We ran PBEsol on TiCrP (P-62m) and found that its average volume per atom is 12.4 Å³/atom. When it is measured, the volume is 12.96 Å³/atom (diffraction).
When orthorhombic PdSeS (Pca21) (+1.5% biaxial strain in the (010) plane) is calculated with rev-vdW-DF2, the average volume per atom is 20.0 Å³/atom.
We ran PBE+U on CaGd2OS3 (Pnma) and found that its average volume per atom is 21.4 Å³/atom.
We ran PBE+D3(BJ) on orthorhombic Si2CN4 (Aea2) (+1.2% biaxial strain in the (001) plane) and found that its average volume per atom is 13.4 Å³/atom.
We ran PBEsol on tetragonal LaInN2 (P4/mmm) (at 6 GPa) and found that its average volume per atom is 15.1 Å³/atom.
We ran PBE on tetragonal CaSrTi2O6 (P4/mmm) and found that its average volume per atom is 12.0 Å³/atom.
We ran PBE on Ruddlesden–Popper Li2SrNb2O7 (Cmcm) (-0.75% biaxial strain in the (001) plane) and found that its average volume per atom is 11.9 Å³/atom. Measurements on unstrained Li2SrNb2O7 (Cmcm) find a volume of 11.74 Å³/atom (diffraction).
We ran LDA on trigonal Ga4Al2N3P3 (P3m1) and found that its average volume per atom is 15.1 Å³/atom.
When CoCu3 (Cmmm) is calculated with EAM (force field), the average volume per atom is 11.6 Å³/atom.
We ran MACE-MPA-0+D3(BJ) (machine-learned potential) on monoclinic silver tetrachlorogallate (AgGaCl4) (C2/m) and found that its average volume per atom is 23.7 Å³/atom.
When cubic Cs2IBr (Fm-3m) is calculated with r2SCAN, the average volume per atom is 45.1 Å³/atom.
We ran r2SCAN+rVV10 on PbGe (F-43m) (+1.6% uniaxial strain along [111]) and found that its average volume per atom is 32.1 Å³/atom.
We ran PBEsol on orthorhombic In4SbBi3 (Amm2) and found that its average volume per atom is 28.9 Å³/atom.
We ran LDA on tetragonal Sr2SnNbO6 (P4/mmm) and found that its average volume per atom is 13.0 Å³/atom.
We ran PBE on tetragonal SrMnAsBi (I4/mmm) and found that its average volume per atom is 26.7 Å³/atom.
We ran rev-vdW-DF2 on monoclinic In3Ga3S2Se4 (Cm) and found that its average volume per atom is 26.5 Å³/atom.